When CsMgSb [P4/nmm] is calculated with r2SCAN, the ΔE_f is -0.74 eV atom⁻¹.
We ran WC on InAl2PBi2 [P3m1] (remark: doubtful: it includes the strain energy of another functional's geometry) and found that its ΔE_f is 0.04 eV atom⁻¹.
We ran r2SCAN+rVV10 on HfTi4S10 [C2/m] (under biaxial strain of +0.8% in the (001) plane) and found that its calculated minimum direct energy gap is 0.446 eV.
When Ti3Te4 [R-3m] is calculated with LDA+SOC, the magnetic moment is 0.33 Bohr magnetons per atom.
We ran HSE06+D3 on BClBrI [P21/m] and found that its min. optical phonon freq. at Γ (imag. as negative) is 13.65 cm^-1.
We ran PBEsol on MgCdZn2S4 [Cm] (+2.4% (001) biaxial strain, out-of-plane dimension fixed) and found that its E_strain is 10.95 meV/atom and its average in-plane stress (σ_xx + σ_yy)/2 (tensile > 0) is 3.268 GPa.
When TaPd2Al [P4/mmm] is calculated with HISS+SOC, the average volume per atom is 15.0 A^3/atom.
When RbAlC2O6 [R-3] is calculated with r2SCAN+D3(BJ), the electron effective mass m* is 1.38 m₀.
When MgCdI2 [P6_3/mmc] is calculated with r2SCAN (remark: doubtful: two programs disagree under PBEsol), the average volume per atom is 43.1 A^3/atom.
When Ta2PtPd [Amm2] is calculated with r2SCAN, the average volume per atom is 16.4 A^3/atom.
We ran CHGNet 0.3.0+D3(BJ) (machine-learned potential) on MgBeGe2P4 [I-4] and found that its average volume per atom is 19.3 A^3/atom.
We ran r2SCAN on AcCuOTe [P4/nmm] (under biaxial strain of +2% in the (001) plane) and found that its lattice parameter along the a axis is 4.376 Å, its c is 9.250 Å, its density is 8.139 g/cm3, its nearest-neighbor distance averaged over all atoms is 2.586 Å, its minimum first-shell distance around Te is 2.670 Å and its maximum first-shell Te–neighbour separation r_max is 2.670 Å.
We ran HSE06 on HfSH2 [R3m] and found that its calculated minimum direct energy gap is 1.172 eV.
When Ga7PSb6 [I-4m2] is calculated with PBEsol, the C44 is 40.20 GPa, the VRH Poisson's ratio is 0.255, the empirically estimated Vickers hardness is 4.818 GPa, the longitudinal sound velocity v_l (polycrystalline) is 4.219 km s⁻¹, the polycrystalline shear wave velocity is 2.420 km s⁻¹ and the Debye temperature derived from elastic moduli is 266.1 K.
We ran PBEsol on NaAgCdGeO4 [I-4] and found that its B_0 is 86 GPa.
We ran r2SCAN on Mg2LuAg [F-43m] and found that its C44 is 46.91 GPa, its VRH Poisson's ratio is 0.298, its longitudinal sound velocity v_l (polycrystalline) is 3.859 km s⁻¹, its polycrystalline shear wave velocity is 2.072 km s⁻¹ and its Debye temperature derived from elastic moduli is 248.6 K.
We ran HSE06 on Ag2UO4 [I4/mmm] (remark: without LO-TO splitting) and found that its maximum zone-center phonon frequency (no LO-TO splitting) is 758 cm^-1.
We ran PBEsol on Zn5Se3Te2 [Imm2] and found that its polycrystalline shear wave velocity is 2.191 km s⁻¹ and its Debye temperature derived from elastic moduli is 250.9 K.
When Co2SbAsS2 [P21] (+2% uniaxial strain along [001]) is calculated with r2SCAN, the min. optical phonon freq. at Γ (imag. as negative) is 127.3 cm^-1.
We ran DD-r2SCANH on Mg2Cd2Zn2Se5S [C2] and found that its calculated band gap is 2.92 eV.
We ran PBEsol on TaVMo2 [Cmmm] (remark: without LO-TO splitting) and found that its maximum zone-center phonon frequency (no LO-TO splitting) is 273 cm^-1.
We ran PBEsol on InGa2Te2 [R3m] and found that its average volume per atom is 25.8 A^3/atom.
We ran r2SCAN+SOC on CaAl2C2 [P-3m1] and found that its electron effective mass m* is 0.39 m₀.
We ran r2SCAN+D4 on HgZn3S3Te [R3m] and found that its average volume per atom is 22.7 A^3/atom.
We ran PET-OMat-S (machine-learned potential) on Ba2Ge3Sn [Pmm2] and found that its average volume per atom is 31.1 A^3/atom.
We ran OFR2 on LiCo2Ge [I4/mmm] and found that its density of electronic states g(E) within roughly 0.4 eV on either side of the Fermi level is 0.746 states/eV per atom.
When NbPt2 [Immm] is calculated with SCAN, the density of electronic states g(E) within roughly 0.2 eV on either side of the Fermi level is 0.484 states/eV per atom and the mean Fermi speed is 6.711 10⁵ m/s.
When CaLaAsSe [R3m] is calculated with r2SCAN+D3(BJ), the static dielectric constant ε_0 is 18.3.
We ran PBEsol on hexagonal TaB2 (under biaxial strain of -1.2% in the (10-10) plane) and found that its average volume per atom is 8.9 A^3/atom. As measured, unstrained TaB2 (P6/mmm) has a volume of 8.81 Å³/atom (diffraction).
We ran r2SCAN on Hg2SnSiAs4 [I-4] (+2% (001) biaxial strain, out-of-plane dimension fixed) and found that its nearest-neighbor distance averaged over all atoms is 2.509 Å, its minimum first-shell distance around Sn is 2.661 Å and its maximum first-shell Sn–neighbour separation r_max is 2.661 Å.
When ZnLa2N2 [I4/mmm] (at the lattice parameters of MgLa2N2) is calculated with WC, the density of electronic states g(E) within roughly 0.2 eV on either side of the Fermi level is 0.304 states/eV per atom.
We ran r2SCAN on TiIrCu [Cmcm] and found that its density is 11.62 g/cm3, its nearest-neighbor distance averaged over all atoms is 2.535 Å, its lattice parameter along the a axis is 4.186 Å, its b-axis lattice constant is 8.535 Å, its c is 4.857 Å and its mean Ti-site bond distance (CN = 15) is 2.917 Å.